Simulation summary

* ZnHg₅Te₆ (space group #25): r²SCAN lattice constant a 4.586 Å, lattice parameter b 13.80 Å, cell length c 6.507 Å
* Mg3Pd2AuGa3 (space group P-62m): r²SCAN lattice constant a 7.377 Å, cell length c 3.201 Å
* Pd8SbP2 (space group C2/m): r²SCAN lattice constant a 7.372 Å, lattice parameter b 10.82 Å, cell length c 4.387 Å, angle β between the conventional lattice vectors a and c 104.8 degrees
* Ga₂AuPt (space group #164), Pd at the Au position, substituted fraction x = 1/9: r²SCAN lattice constant a 3.903 Å, cell length c 5.397 Å, average distance from the dopant site to its 8 nearest neighbors 2.626 Å, ΔV/V (per-atom volumes) -0.718 %
* PtTi₃C₂ (space group #194), N at the C position, substituted fraction x = 1/16: r²SCAN lattice constant a 3.037 Å, cell length c 18.17 Å, average distance from the dopant site to its 6 nearest neighbors 2.126 Å, ΔV/V (per-atom volumes) -0.292 %
* Hf2Ni9As (space group P4/mmm): r²SCAN lattice constant a 3.657 Å, cell length c 10.88 Å
* Y₂I₂Cl (space group #12), Hf at the Y position (next to 1 Cl), substituted fraction x = 1/12: r²SCAN+D3(BJ) lattice constant a 17.28 Å, lattice parameter b 3.966 Å, cell length c 12.03 Å, mean shortest interatomic distance from the doping site 2.586 Å, ΔV/V (per-atom volumes) -1.075 %
* Lu₂GeSiO₇ (space group #8), Sn at the Si position, substituted fraction x = 1/4: HSE06 lattice constant a 6.806 Å, lattice parameter b 9.022 Å, cell length c 4.935 Å, average distance from the dopant site to its 4 nearest neighbors 1.925 Å, ΔV/V (per-atom volumes) 2.497 %
* SrS3 (space group Aea2): HSE06 lattice constant a 6.989 Å, lattice parameter b 8.074 Å, cell length c 7.213 Å, density ρ 2.999 g cm⁻³, mean distance to the closest neighbouring atom 2.303 Å, smallest interatomic separation 2.068 Å
* Nb7V (space group I4/mmm): r²SCAN lattice constant a 4.619 Å, cell length c 13.09 Å
* Pt₂BaP (space group #141), S at the P position, substituted fraction x = 1/8: r²SCAN lattice constant a 5.246 Å, cell length c 15.22 Å, average distance from the dopant site to its 4 nearest neighbors 2.374 Å, ΔV/V (per-atom volumes) 0.066 %
* Ni₂Ir₈V (space group #2): r²SCAN lattice constant a 3.782 Å, lattice parameter b 6.000 Å, cell length c 7.050 Å
* La6Rh2CoAu (space group R3): r²SCAN lattice constant a 7.176 Å, cell length c 19.94 Å
* CsCl-type ruthenium aluminide: r²SCAN lattice constant a 2.983 Å; vs measured: a = 2.992 Å (diffraction)
* MoTi₂C₂Si (space group #187), P at the C position (next to 3 Mo and 3 Ti), substituted fraction x = 1/16: r²SCAN lattice constant a 3.092 Å, cell length c 17.57 Å, average distance from the dopant site to its 6 nearest neighbors 2.348 Å, ΔV/V (per-atom volumes) 2.026 %
* L12 Rh₃Zr: r²SCAN lattice constant a 3.930 Å; vs measured: a = 3.887 Å (Cu3Au-type, rhodium-rich end of homogeneity range)